First-principles data

With PET-OMat-S (machine-learned potential), we obtain for NbS in P-6m2, hexagonal (uniaxial strain ∥ [1-100]: +0.75%) an average volume per atom of 15.9 Å^3/atom. Experiment gives unstrained NbS (P-6m2) a volume of 15.55 Å³/atom (diffraction).
With CHGNet 0.3.0 (machine-learned potential), we obtain for HfSiO4 in Cmmm, orthorhombic an average volume per atom of 10.3 Å^3/atom. Experimentally, HfSiO4 (I41/amd) has a volume of 10.73 Å³/atom (diffraction).
Calculations on C6At6 in P21/c with rVV10 yield an average volume per atom of 26.8 Å^3/atom.
With DFT-PBEsol, we obtain for K2I3BrF2 in I4mm, tetragonal an average volume per atom of 31.4 Å^3/atom.
Calculations on AuCu I (uniaxial strain ∥ [110]: -0.8%) with DFT (r2SCAN) yield an average volume per atom of 14.5 Å^3/atom. As measured, unstrained AuCu (P4/mmm) has a volume of 14.39 Å³/atom (diffraction).
With r²SCAN-L, we obtain for Sn2S in P6_3/mmc, hexagonal an average volume per atom of 24.7 Å^3/atom.
Calculations on Al2B3N3P2 in R3m, rhombohedral with r²SCAN+rVV10 yield an average volume per atom of 10.2 Å^3/atom.
Calculations on Pt8Ag in I4/mmm, tetragonal with GFN1-xTB (tight binding) yield an average volume per atom of 17.4 Å^3/atom.